First-principles data

According to LDA, Ta2Si (ditantalum silicide) (#164) has a density of electronic states g(E) within roughly 0.2 eV on either side of the Fermi level of 0.430 states/eV per atom and a ⟨vF⟩ of 4.807 10⁵ m/s.
According to PBE, YAuGe (#186) has a mean atomic volume of 21.2 Å³/atom. In experiments on it, the volume is 20.52 Å³/atom (diffraction).
According to r²SCAN, γ-magnesium silver antimonide has a density of electronic states g(E) within roughly 0.4 eV on either side of the Fermi level of 0.113 states/eV per atom.
At the revPBE+D3(BJ) level, hcp Li (P63/mmc) (+3% uniaxial strain along [0001]) shows a resistivity–mean free path product in the basal plane of 8.366 10⁻¹⁶ Ω m² and a ρ × λ parallel to the c axis of 9.994 10⁻¹⁶ Ω m².
At the PBEsol level, Nb2Mo (#164) shows a density of electronic states g(E) within roughly 0.2 eV on either side of the Fermi level of 0.847 states/eV per atom, a ⟨vF⟩ of 5.587 10⁵ m/s, a Voigt–Reuss–Hill shear modulus of 56.64 GPa, a Young's modulus (Voigt–Reuss–Hill average) of 156.0 GPa, an elastic constant C11 of 293.6 GPa and an elastic constant C12 of 162.3 GPa.
At the PBE level, InAlN2 (#156) shows an E_form of -0.53 eV atom⁻¹.
According to PBE, Al2AsSb (#115) (+2% biaxial strain in (001), no Poisson relaxation) has a frequency of the lowest Γ-point optical mode (negative values denote imaginary frequencies) of 84.96 cm⁻¹.
At the PBE level, TaIrCo2 (#123) shows a density of electronic states g(E) within roughly 0.2 eV on either side of the Fermi level of 0.763 states/eV per atom and a ⟨vF⟩ of 3.215 10⁵ m/s.